formula & symmetry & system & observed & functional & remark & result \\
\hline
Hg5Te6Zn & P31m, trigonal & - & - & Stillinger-Weber (force field) & - & V/N 32.7 Å³/atom \\
MoTa3 & Fm-3m, cubic & neutral Ta_Mo center, 32-atom simulation cell, Ta-rich chemical potentials & - & PET-MAD-S 1.6 (machine-learned potential) & - & energy of formation -0.11 eV \\
weberite O7Sb2Sr2 & - & N_O center (site 2 of 3), 1 out of 28 & - & r2SCAN+rVV10 & - & net spin magnetisation per cell 1 μ_B; maximum atom-resolved spin moment 0.717 μ_B \\
L12 AlNi3 & - & Rh_Al center, 1 out of 8 & - & GGA-PBEsol & - & N(E) within ~0.4 eV of E_F 1.037 states/eV per atom; spin polarization ratio near the Fermi energy -20.50 %; net spin magnetisation per cell 6.316 μ_B; maximum atom-resolved spin moment 0.563 μ_B \\
Ca2LaAl9 & R-3m & Sr substituting for La, 1 in 4 & - & r²SCAN & - & lattice constant a 5.669 Å; lattice parameter c 26.61 Å; mean distance between the dopant and its 20 nearest neighbours 3.526 Å; atomic volume change ΔΩ/Ω_0 0.398 % \\
Co2Y3 & P-3m1, trigonal & (0001) surface, 11.6-Å-thick slab & - & PET-OMat-S (machine-learned potential) & - & surface formation energy 0.58 J/m2 \\
Co3Ni2Pt3 & Immm, orthorhombic & (100) surface, 7.3-Å-thick slab & - & HSE & - & net spin moment 1.14 μB per atom \\
L12-ordered Fe3Pt & - & Nb_Pt center, 1 out of 8 & - & GGA-PBEsol & - & lattice constant a 3.669 Å; mean distance between the dopant and its 12 nearest neighbours 2.605 Å; atomic volume change ΔΩ/Ω_0 -0.388 % \\
NbW & Amm2, orthorhombic & (110) surface, 7.8-Å-thick slab & - & HSE & doubtful: it includes the strain energy of another functional's geometry & surface formation energy 3.30 J/m2 \\
NbMoSe4 & - & neutral Mo vacancy in a sheet, 36-atom cell, from the pure elements & - & rMS-RPBEl & doubtful: it includes the strain energy of another functional's geometry & energy of formation 4.52 eV \\
Pd5Sn & Cmmm, orthorhombic & neutral Vac_Pd center (site 3 of 3), 36-atom simulation cell, Pd-rich chemical potentials & - & PET-OMat-S (machine-learned potential) & - & energy of formation 1.16 eV \\
AuIn2Ni2 & P4/mbm, tetragonal & - & - & MACE-MPA-0 (machine-learned potential) & - & minimum optical phonon frequency ω_min at the Γ point (imaginary modes negative) 29.85 cm⁻¹ \\
Al5Cu2 & - & film, in (101) orientation,, approximately 8 Å thick, with Co on the outermost Cu sites & - & GGA-PBEsol & - & mean nearest-neighbour distance 2.571 Å; thickness between the outermost atoms 7.654 Å; substituent–host nearest-neighbor distance in the film 2.402 Å \\
LiNaRb2Te2 & P-4m2, tetragonal & neutral Vac_Li center, 24-atom supercell, elemental reference states & - & GGA-PBEsol & - & energy of formation 2.45 eV \\
GaLa2Te & Cmcm, orthorhombic & Al_Ga center, 1 out of 8 & - & r2SCAN+SOC & - & N(E) within ~0.4 eV of E_F 0.709 states/eV per atom \\
BiSc5 & Cmmm, orthorhombic & (010) surface, 20.9-Å-thick slab & - & r2SCAN+SOC & doubtful: it includes the strain energy of another functional's geometry & surface formation energy 1.50 J/m2 \\
Ba2GeSn & Amm2, orthorhombic & - & - & MACE-MPA-0 (machine-learned potential) & - & Voigt–Reuss–Hill shear modulus 15.81 GPa; Hill-averaged Young's modulus 40.85 GPa; VRH Poisson's ratio 0.292; longitudinal acoustic velocity (polycrystalline average) 3.196 km/s; polycrystalline shear wave velocity 1.732 km/s; elastic Debye temperature θ_D 173.1 K \\
Ni2AuAgSn4 & C2/m & - & - & HSE & - & calculated band gap 0.00 eV \\
F2OPt & - & Cl_F center (2-fold site) in a sheet, 1 out of 16 & - & HSE & - & ΔE_sub 1.42 eV \\
CdTe & Pnma, orthorhombic & (100) surface, 14.1-Å-thick slab & bulk CdTe (F-43m): band gap = 1.44 eV & sX-LDA & - & calculated minimum vertical band gap 1.185 eV \\
As4BGa3 & P1, triclinic & Si_B center, 1 out of 4 & - & HSE & - & ΔE_sub -0.12 eV \\
Ag2GeS2Te & Imm2, orthorhombic & (010) surface, 11.9-Å-thick slab & - & r²SCAN & - & ionisation energy 5.14 eV \\
Br2Ca3Cu2O4 & I4/mmm, tetragonal & - & - & DFT-LDA & - & N(E) within ~0.4 eV of E_F 0.142 states/eV per atom \\
ScTeS & Cmcm & neutral Te-on-Sc antisite, 36-atom cell, from the pure elements & - & MACE-MPA-0 (machine-learned potential) & - & energy of formation 4.73 eV \\
RbKSrCr2O8 & R3m & - & - & revTPSS & doubtful: it includes the strain energy of another functional's geometry & E_f -2.06 eV per atom \\
BiF6Rh & R-3, rhombohedral & Pt_Rh center, 1 out of 4 & - & r2SCAN+rVV10 & - & calculated widest band gap in the vicinity of the Fermi level 1.086 eV; calculated energy gap between occupied and unoccupied states 1.086 eV \\
AsBa3O2PSe6 & P3m1, trigonal & - & - & GGA-PBEsol & - & V/N 27.3 Å³/atom \\
Ti2Co3Ni4Al5 & P4mm & Li substituting for Ni (site 3 of 4), 25% Li & - & DFT-LDA & - & N(E) within ~0.4 eV of E_F 0.693 states/eV per atom; net spin magnetisation per cell 0.000 μ_B; maximum atom-resolved spin moment 0.000 μ_B \\
Ga7Hf & Fm-3m, cubic & - & - & HSE & - & N(E) within ~0.4 eV of E_F 0.380 states/eV per atom \\
Co4Fe5Ni & P4/m, tetragonal & - & - & r²SCAN & - & lattice constant a 6.319 Å; lattice parameter c 2.870 Å; D_calc 8.312 g/cm^3; mean nearest-neighbour distance 2.455 Å; shortest nearest-neighbor distance 2.451 Å \\
Fe2NaSb2 & I4/mmm, tetragonal & (100) surface, 6.9-Å-thick slab & - & GGA-PBEsol & - & surface formation energy 0.96 J/m2 \\
Hf2Se5SnTe & Cm, monoclinic & - & - & rVV10 & - & N(E) within ~0.2 eV of E_F 0.311 states/eV per atom; Voigt–Reuss–Hill shear modulus 13.39 GPa; Hill-averaged Young's modulus 35.04 GPa; VRH Poisson's ratio 0.308 \\